DFT results

[WC] hcp Mg: electronic DOS in a window of about ±0.2 eV centered on the Fermi energy = 0.418 states/eV per atom, isotropically averaged Drude plasma energy = 7.722 eV, intraband plasma frequency ωp (E ∥ ab) = 7.473 eV, free-carrier plasma energy in the c direction = 8.199 eV, ρ0λ averaged over transport directions = 9.620 10⁻¹⁶ Ω m², bulk resistivity × MFP, basal plane = 10.02 10⁻¹⁶ Ω m²
[DFT (PBEsol)] Au2CuIn in P3m1 (remark: doubtful): electronic DOS in a window of about ±0.2 eV centered on the Fermi energy = 0.250 states/eV per atom
[DFT (PBE)] PtCuAl in P3m1: electronic DOS in a window of about ±0.2 eV centered on the Fermi energy = 0.446 states/eV per atom, Fermi-surface average of vF = 6.961 10⁵ m/s
[DFT (PBEsol)] AlB2-type TaB2, at a pressure of 3 GPa: electronic DOS in a window of about ±0.2 eV centered on the Fermi energy = 0.330 states/eV per atom, Fermi-surface average of vF = 8.901 10⁵ m/s, shear modulus (VRH average) = 222.3 GPa, Young's modulus (Voigt–Reuss–Hill average) = 545.2 GPa, elastic tensor component C11 = 654.6 GPa, elastic tensor component C12 = 149.1 GPa; vs observed: TaB2 (P6/mmm) at ambient pressure: shear modulus = 228 GPa (powder), Young's modulus = 550 GPa
[revTPSS] LiPdGa2 in Fm-3m: electronic DOS in a window of about ±0.2 eV centered on the Fermi energy = 0.218 states/eV per atom, Fermi-surface average of vF = 10.85 10⁵ m/s
[LAK] Ti2Cd in I4/mmm: electronic DOS in a window of about ±0.2 eV centered on the Fermi energy = 0.486 states/eV per atom, Fermi-surface average of vF = 3.043 10⁵ m/s
[DFT (PBE)] Ta2WCN2 in P3m1: electronic DOS in a window of about ±0.2 eV centered on the Fermi energy = 0.106 states/eV per atom
[DFT (r2SCAN)] Ta2HfC3 in I4/mmm: electronic DOS in a window of about ±0.2 eV centered on the Fermi energy = 0.275 states/eV per atom, shear modulus (VRH average) = 224.4 GPa, Young's modulus (Voigt–Reuss–Hill average) = 541.5 GPa, elastic tensor component C11 = 584.5 GPa, elastic tensor component C12 = 203.9 GPa, elastic tensor component C13 = 128.5 GPa
[DFT (PBEsol)] body-centered cubic V, uniaxial ε_[001] = +1.5%, ε⊥ = 0: electronic DOS in a window of about ±0.2 eV centered on the Fermi energy = 1.736 states/eV per atom, Fermi-surface average of vF = 4.023 10⁵ m/s, isotropically averaged Drude plasma energy = 8.279 eV, intraband plasma frequency ωp (E ∥ ab) = 8.309 eV, free-carrier plasma energy in the c direction = 8.220 eV, ρ0λ averaged over transport directions = 3.430 10⁻¹⁶ Ω m²; vs observed: unstrained V (Im-3m): plasma energy = 4.92 eV (from infrared Drude fit, optical), plasma energy = 5.16 eV (Drude fit by eye to infrared optical constants)
[DFT (r2SCAN)] tetragonal LaC2 in I4/mmm: electronic DOS in a window of about ±0.2 eV centered on the Fermi energy = 0.322 states/eV per atom, Fermi-surface average of vF = 7.549 10⁵ m/s
[DFT (r2SCAN)] Ta2RhAl5 in P4/mmm: electronic DOS in a window of about ±0.2 eV centered on the Fermi energy = 0.547 states/eV per atom, shear modulus (VRH average) = 82.97 GPa, Young's modulus (Voigt–Reuss–Hill average) = 211.4 GPa, elastic tensor component C11 = 236.6 GPa, elastic tensor component C12 = 143.5 GPa, elastic tensor component C13 = 99.53 GPa
[DFT (PBE)] AgPt in P-3m1 (remark: doubtful): electronic DOS in a window of about ±0.2 eV centered on the Fermi energy = 0.633 states/eV per atom, Fermi-surface average of vF = 5.719 10⁵ m/s
[r2SCAN+rVV10] BeCu2S2 in I4/mmm: electronic DOS in a window of about ±0.2 eV centered on the Fermi energy = 0.245 states/eV per atom
[PW91] NbWC in Pmn2_1, cell parameters taken from VWC: electronic DOS in a window of about ±0.2 eV centered on the Fermi energy = 0.379 states/eV per atom
[MS2] YHg2 in P6/mmm, cell parameters taken from LaHg2: electronic DOS in a window of about ±0.2 eV centered on the Fermi energy = 0.640 states/eV per atom, Fermi-surface average of vF = 5.943 10⁵ m/s
[DFT (PBEsol)] NbRuPtTi in P4mm (remark: doubtful): electronic DOS in a window of about ±0.2 eV centered on the Fermi energy = 0.483 states/eV per atom
[DFT (PBEsol)] W3Nb in Pm-3m: electronic DOS in a window of about ±0.2 eV centered on the Fermi energy = 1.422 states/eV per atom, Fermi-surface average of vF = 3.515 10⁵ m/s, isotropically averaged Drude plasma energy = 7.750 eV, ρ0λ averaged over transport directions = 4.593 10⁻¹⁶ Ω m²
[DFT (PBE)] Ti2HfC3 in I4/mmm: electronic DOS in a window of about ±0.2 eV centered on the Fermi energy = 0.140 states/eV per atom
[PW91] Ge, biaxially strained by +1.5% in the (001) plane, cell otherwise fixed (remark: doubtful): electronic DOS in a window of about ±0.2 eV centered on the Fermi energy = 0.039 states/eV per atom
[DFT (PBE)] ThCr2Si2-type BaNi2As2: electronic DOS in a window of about ±0.2 eV centered on the Fermi energy = 0.749 states/eV per atom
[DFT (PBEsol)] VRuSi in F-43m: electronic DOS in a window of about ±0.2 eV centered on the Fermi energy = 1.573 states/eV per atom, Fermi-surface average of vF = 2.288 10⁵ m/s, shear modulus (VRH average) = 39.28 GPa, Young's modulus (Voigt–Reuss–Hill average) = 110.6 GPa, elastic tensor component C11 = 238.6 GPa, elastic tensor component C12 = 179.3 GPa
[revPBE] VGeSi in I4mm, cell parameters taken from WGeSi: electronic DOS in a window of about ±0.2 eV centered on the Fermi energy = 0.443 states/eV per atom, Fermi-surface average of vF = 4.795 10⁵ m/s
[DFT (PBE)] Zr4CN3 in P4/mmm, cell parameters taken from Ti4CN3: electronic DOS in a window of about ±0.2 eV centered on the Fermi energy = 0.259 states/eV per atom
[LAK] ZrSiO in P4/nmm: electronic DOS in a window of about ±0.2 eV centered on the Fermi energy = 0.157 states/eV per atom